Cs2TlCuF6 in Fm-3m was studied in DFT (PBE), where its maximum local moment m_max equals 0.94 μ_B, its μ_0M_s equals 0.00 T and its magnetic energy difference ΔE = E_other − E_FM (lowest-energy other order) equals -84 meV per magnetic atom.
In experiments on BaMn2P2 (I4/mmm), the ordered moment is 4.2 μB (ThCr2Si2-type tetragonal, powder, for Mn, neutron diffraction). BaMn2P2 in I4/mmm was studied in r²SCAN+rVV10, where its maximum local moment m_max equals 3.66 μ_B, its μ_0M_s equals 0.00 T and its magnetic energy difference ΔE = E_other − E_FM (lowest-energy other order) equals -529.9 meV per magnetic atom.
KLiNi2O4 in Cmcm was studied in r²SCAN+U, where its maximum local moment m_max equals 1.00 μ_B, its μ_0M_s equals 0.00 T and its magnetic energy difference ΔE = E_other − E_FM (lowest-energy other order) equals -6 meV per magnetic atom.
B6GdTa2 in P6/mmm was studied in DFT (PBE), where its maximum local moment m_max equals 6.85 μ_B, its μ_0M_s equals 0.00 T, its absolute value of the spin polarization at E_F equals 0.0 % and its magnetic energy difference ΔE = E_other − E_FM (lowest-energy other order) equals -1 meV per magnetic atom.
As measured, BiFeO3 (R3c) has an ordered moment of 4.11 μB (rhombohedrally distorted perovskite, single crystal, for Fe). As measured, BiFeO3 (R3c) has a saturation magnetisation of 0.0146 T (nanostructure, 300 K, weak ferromagnetism, nanocrystalline film, from hysteresis loop). rhombohedral BiFeO3 was studied in PBE+U, where its maximum local moment m_max equals 3.79 μ_B, its μ_0M_s equals 0.00 T and its magnetic energy difference ΔE = E_other − E_FM (lowest-energy other order) equals -230 meV per magnetic atom.
BBeFeMn in Pmn21 was studied in DFT (r2SCAN), where its maximum local moment m_max equals 2.27 μ_B, its μ_0M_s equals 1.36 T, its absolute value of the spin polarization at E_F equals 7 % and its magnetic energy difference ΔE = E_other − E_FM (lowest-energy other order) equals 124 meV per magnetic atom.
AlCo2W in Fm-3m was studied in DFT (r2SCAN), where its maximum local moment m_max equals 1.37 μ_B, its μ_0M_s equals 0.68 T, its absolute value of the spin polarization at E_F equals 88 % and its magnetic energy difference ΔE = E_other − E_FM (lowest-energy other order) equals 101 meV per magnetic atom.
Ga5Li2Mn5 in P-3m1 was studied in DFT (r2SCAN), where its maximum local moment m_max equals 3.88 μ_B, its μ_0M_s equals 0.00 T, its absolute value of the spin polarization at E_F equals 0.0 % and its magnetic energy difference ΔE = E_other − E_FM (lowest-energy other order) equals -70 meV per magnetic atom.
F6Rb3V in R-3m was studied in r²SCAN+U (remark: the magnetic order is undecided), where its maximum local moment m_max equals 1.54 μ_B, its μ_0M_s equals 0.12 T and its magnetic energy difference ΔE = E_other − E_FM (lowest-energy other order) equals 0.0 meV per magnetic atom.
CaO6Ru2 in P-31m was studied in DFT (r2SCAN), where its maximum local moment m_max equals 1.43 μ_B, its μ_0M_s equals 0.00 T and its magnetic energy difference ΔE = E_other − E_FM (lowest-energy other order) equals -159 meV per magnetic atom.
Within DFT (r2SCAN), BeMn2P2 in Ibam is found to have a maximum local moment m_max of 3.77 μ_B, a μ_0M_s of 0.00 T and a magnetic energy difference ΔE = E_other − E_FM (lowest-energy other order) of -443.1 meV per magnetic atom.
Ca2FeO6Rh in P21/c was studied in r²SCAN+U (remark: the magnetic order is undecided), where its maximum local moment m_max equals 3.88 μ_B, its μ_0M_s equals 0.00 T, its absolute value of the spin polarization at E_F equals 0.0 % and its magnetic energy difference ΔE = E_other − E_FM (lowest-energy other order) equals -3 meV per magnetic atom.
Within DFT (r2SCAN), GdI5Zn in P4/n is found to have a maximum local moment m_max of 7.00 μ_B, a μ_0M_s of 0.00 T and a magnetic energy difference ΔE = E_other − E_FM (lowest-energy other order) of -1 meV per magnetic atom.
F6LiV2 in P-31c was studied in r²SCAN+U, where its maximum local moment m_max equals 2.20 μ_B, its μ_0M_s equals 0.59 T and its magnetic energy difference ΔE = E_other − E_FM (lowest-energy other order) equals 9 meV per magnetic atom.
Within DFT (r2SCAN), Co3Ni in P63/mmc is found to have a maximum local moment m_max of 1.94 μ_B, a μ_0M_s of 1.67 T, an absolute value of the spin polarization at E_F of 48 % and a magnetic energy difference ΔE = E_other − E_FM (lowest-energy other order) of 259 meV per magnetic atom.
Within DFT (r2SCAN), CoO4Re in Cmmm is found to have a maximum local moment m_max of 2.38 μ_B, a μ_0M_s of 0.00 T, an absolute value of the spin polarization at E_F of 0.0 % and a magnetic energy difference ΔE = E_other − E_FM (lowest-energy other order) of -79 meV per magnetic atom.
Co2GaLu6 in Immm was studied in DFT (r2SCAN) (remark: the magnetic order is undecided), where its maximum local moment m_max equals 0.60 μ_B, its μ_0M_s equals 0.00 T, its absolute value of the spin polarization at E_F equals 0.0 % and its magnetic energy difference ΔE = E_other − E_FM (lowest-energy other order) equals -3 meV per magnetic atom.
Within DFT (r2SCAN), LiEu2Pt3 in R-3m is found to have a maximum local moment m_max of 6.81 μ_B, a μ_0M_s of 1.44 T, an absolute value of the spin polarization at E_F of 29 % and a magnetic energy difference ΔE = E_other − E_FM (lowest-energy other order) of 23 meV per magnetic atom.
LuNi2Sb2V in I-42d was studied in DFT (r2SCAN), where its maximum local moment m_max equals 2.02 μ_B, its μ_0M_s equals 0.21 T, its absolute value of the spin polarization at E_F equals 98 % and its magnetic energy difference ΔE = E_other − E_FM (lowest-energy other order) equals 30 meV per magnetic atom.
Within r²SCAN+U, MnMoO4 in Cmmm is found to have a maximum local moment m_max of 3.36 μ_B, a μ_0M_s of 0.91 T and a magnetic energy difference ΔE = E_other − E_FM (lowest-energy other order) of 34 meV per magnetic atom.
Br5IMoSc in Pmma was studied in r²SCAN+U+rVV10, where its maximum local moment m_max equals 2.28 μ_B, its μ_0M_s equals 0.00 T and its magnetic energy difference ΔE = E_other − E_FM (lowest-energy other order) equals -119 meV per magnetic atom.
Within DFT (r2SCAN), O3TlU in Pm-3m is found to have a maximum local moment m_max of 0.92 μ_B, a μ_0M_s of 0.00 T and a magnetic energy difference ΔE = E_other − E_FM (lowest-energy other order) of -14 meV per magnetic atom.
Within DFT (r2SCAN), LiCa2FeN2 in P42/mcm is found to have a maximum local moment m_max of 2.60 μ_B, a μ_0M_s of 0.38 T, an absolute value of the spin polarization at E_F of 93 % and a magnetic energy difference ΔE = E_other − E_FM (lowest-energy other order) of 12 meV per magnetic atom.
Within r²SCAN+U, CrF4In2 in C2/m is found to have a maximum local moment m_max of 3.00 μ_B.
AgCs2F6 in Cmcm was studied in DFT (PBEsol) (remark: the magnetic order is undecided), where its maximum local moment m_max equals 0.35 μ_B, its μ_0M_s equals 0.00 T and its magnetic energy difference ΔE = E_other − E_FM (lowest-energy other order) equals 0.0 meV per magnetic atom.
double perovskite O6ReScSr2 was studied in DFT (r2SCAN), where its maximum local moment m_max equals 0.89 μ_B, its μ_0M_s equals 0.00 T and its magnetic energy difference ΔE = E_other − E_FM (lowest-energy other order) equals -9 meV per magnetic atom.
Within DFT (PBE), K3MnTe4Br in I4/mcm is found to have a maximum local moment m_max of 3.13 μ_B, a μ_0M_s of 0.00 T and a magnetic energy difference ΔE = E_other − E_FM (lowest-energy other order) of -3 meV per magnetic atom.
Within DFT (r2SCAN), CuFePtRh in P4mm is found to have a maximum local moment m_max of 3.44 μ_B, a μ_0M_s of 1.00 T, an absolute value of the spin polarization at E_F of 33 % and a magnetic energy difference ΔE = E_other − E_FM (lowest-energy other order) of 108 meV per magnetic atom.
CrCs2FeS4 in C2 was studied in DFT (r2SCAN) (remark: the magnetic order is undecided), where its maximum local moment m_max equals 3.23 μ_B and its μ_0M_s equals 0.00 T.
Within r²SCAN+U, CdMn3O4 in P63mc is found to have a maximum local moment m_max of 4.04 μ_B, a μ_0M_s of 0.00 T and a magnetic energy difference ΔE = E_other − E_FM (lowest-energy other order) of -80 meV per magnetic atom.
Within DFT (PBE), B10Gd3Re2 in P2/m is found to have a maximum local moment m_max of 6.88 μ_B, a μ_0M_s of 0.00 T, an absolute value of the spin polarization at E_F of 0.0 % and a magnetic energy difference ΔE = E_other − E_FM (lowest-energy other order) of -1 meV per magnetic atom.
F4Ni5O8V2 in C2/m was studied in r²SCAN+rVV10, where its maximum local moment m_max equals 1.67 μ_B, its μ_0M_s equals 0.00 T and its magnetic energy difference ΔE = E_other − E_FM (lowest-energy other order) equals -11 meV per magnetic atom.